Computed values

ordered Sn0.5Si0.5O2 (space group Pmmm, No. 47) / DFT (PBEsol) (remark: without LO-TO splitting) / ω_max(Γ): 900 cm-1
Mn6BSi2 (space group P-62m, No. 189), in the ferromagnetic phase / DFT (PBEsol) (remark: doubtful: two programs disagree under PBEsol) / R at 589 nm: 62.03 % / extinction coefficient κ (λ = 589 nm): 3.931
Ti2HfZrRh12 (space group I4/mmm, No. 139), at the lattice parameters of Sc2HfZrRh12 / DFT (r2SCAN) / N(E) within ~0.4 eV of EF: 0.885 states/eV per atom
Ti2PdNi3Al2 (space group P3m1, No. 156) / DFT (r2SCAN) / mass per unit volume: 6.521 g/cc / ⟨dNN⟩: 2.442 angstrom / cell length a: 4.039 angstrom / length of lattice vector c: 7.789 angstrom / mean Ti-site bond distance (CN = 14): 2.816 angstrom
Zr2NiGeSi (space group C2/m) / hybrid DFT (HSE06) / theoretical E_gap: 0.00 eV
Be8HfTa3 (space group Fmmm, No. 69) / DFT (r2SCAN) / N(E) within ~0.4 eV of EF: 0.326 states/eV per atom / GH: 145.3 GPa / modulus of elasticity (Hill average): 337.3 GPa / VRH Poisson's ratio: 0.160 / aggregate compressional wave velocity VP: 6.197 km/s / polycrystalline transverse sound velocity: 3.941 km/s
Ta2VO6 (space group P42/mnm), -1% biaxial strain in the (100) plane / PBEsol+DMFT (remark: not the ground state) / theoretical E_gap: 2.25 eV
Y3CuSe6 (space group P-1, No. 2) / DFT (PBEsol) / N(E) within ~0.2 eV of EF: 0.217 states/eV per atom
La2WO6 (space group Pmn21), -2.25% biaxial strain in the (001) plane / DFT (PBEsol) (remark: without LO-TO splitting) / ω_max(Γ): 885 cm-1
TiO2-II / DFT (PBEsol) / atomic volume: 10.2 Å3/atom; vs experiment: TiO2 (P42/mnm): volume = 10.39 Å³/atom (300 K, diffraction)
Pd3Al (space group Pm-3m, No. 221) / MACE-MPA-0 (machine-learned potential) / aggregate compressional wave velocity VP: 4.825 km/s / polycrystalline transverse sound velocity: 2.415 km/s / θD^el: 326.7 K
SiGe3N4O2 (space group P1, No. 1), +4.5% biaxial (001) strain at constant perpendicular cell length / evGW@r2SCAN / theoretical E_gap: 5.26 eV
URh2Ge2 (space group I4/mmm, No. 139), uniaxial strain ∥ [100]: +2.4% / hybrid DFT (HSE06) / N(E) within ~0.4 eV of EF: 0.331 states/eV per atom / largest single-site spin moment (m_max): 2.372 μB
ZrGa (space group Cmcm, No. 63) / DFT (r2SCAN) / atomic volume: 19.2 Å3/atom; vs experiment: ZrGa (I41/amd): volume = 19.20 Å³/atom (diffraction)
Rb2SnSb2 (space group Ibam, No. 72) / DFT (PBEsol) (remark: without LO-TO splitting) / ω_max(Γ): 186 cm-1
LiO (space group Fm-3m, No. 225) / PBEsol+D3(BJ) (remark: doubtful: it includes the strain energy of another functional's geometry) / ΔE (vs. P63/mmc phase): 522.1 meV per atom
P2SeS2O2 (space group C2/c, No. 15) / HSE06+D3(BJ) / theoretical E_gap: 0.00 eV
Sr4MgS5 (space group I4/mmm) / DFT (PBEsol) / atomic volume: 25.1 Å3/atom
Ba2ScBiO2Te3 (space group Cm, No. 8) / DFT (PBEsol) / atomic volume: 27.7 Å3/atom
SrBi2Se6 (space group P-31m, No. 162) / mTASK / N(E) within ~0.2 eV of EF: 0.438 states/eV per atom
Li2MgCdBi2 (space group P-4m2, No. 115) / DFT (PBEsol) / elastic tensor component C44: 23.30 GPa / VRH Poisson's ratio: 0.264 / aggregate compressional wave velocity VP: 3.188 km/s / polycrystalline transverse sound velocity: 1.806 km/s / θD^el: 201.9 K
OsAsP (space group P2/m) / hybrid DFT (HSE06) / mean Os-site bond distance (CN = 6): 2.416 angstrom
Zr4N5 (space group C2/m) / DFT (r2SCAN) / formation energy from the elements: -1.85 eV per atom
Ba2Pd3P3 (space group Immm, No. 71) / PET-OMat-S (machine-learned potential) / atomic volume: 21.1 Å3/atom
HgGaSe2 (space group I4/mcm) / DFT (r2SCAN) / cell length a: 8.046 angstrom / length of lattice vector c: 6.120 angstrom / mass per unit volume: 7.180 g/cc / ⟨dNN⟩: 2.581 angstrom / smallest first-neighbour distance of mercury: 3.060 angstrom / distance from Hg to its farthest first-shell neighbor: 3.372 angstrom
Hf3Mo4N7 (space group C2/m, No. 12) / DFT (PBEsol) / N(E) within ~0.4 eV of EF: 0.465 states/eV per atom
NbWAgCu (space group Pmm2, No. 25) / DFT (LDA) / N(E) within ~0.2 eV of EF: 0.694 states/eV per atom / ⟨vF⟩: 4.262 10⁵ m/s
Li3SbO4 (space group I4/mmm, No. 139) / TASK / directional harmonic mean hole mass ⟨1/mh*⟩⁻¹: 1.320 m₀
Sc3SbTe2 (space group C2/m, No. 12), C2/m configuration / DFT (r2SCAN) / atomic volume: 25.7 Å3/atom
As3SeS2Cl3 (space group P1, No. 1), P1 atomic arrangement with 33% mixed pairs / r2SCAN+D3(BJ) / theoretical E_gap: 0.26 eV
W2Mo2NbCrC6 (space group Cm, No. 8), under biaxial strain of -2.4% in the (001) plane / hybrid DFT (HSE06) / N(E) within ~0.4 eV of EF: 0.233 states/eV per atom / strain energy per atom: 30.26 meV per atom / ⟨σ∥⟩ (tension positive): -20.66 GPa
Cu2AuGaSe4 (space group I-42m, No. 121) / PET-MAD-S 1.6 (machine-learned potential) / elastic tensor component C44: 27.21 GPa / VRH Poisson's ratio: 0.377 / aggregate compressional wave velocity VP: 3.740 km/s / polycrystalline transverse sound velocity: 1.660 km/s / θD^el: 198.2 K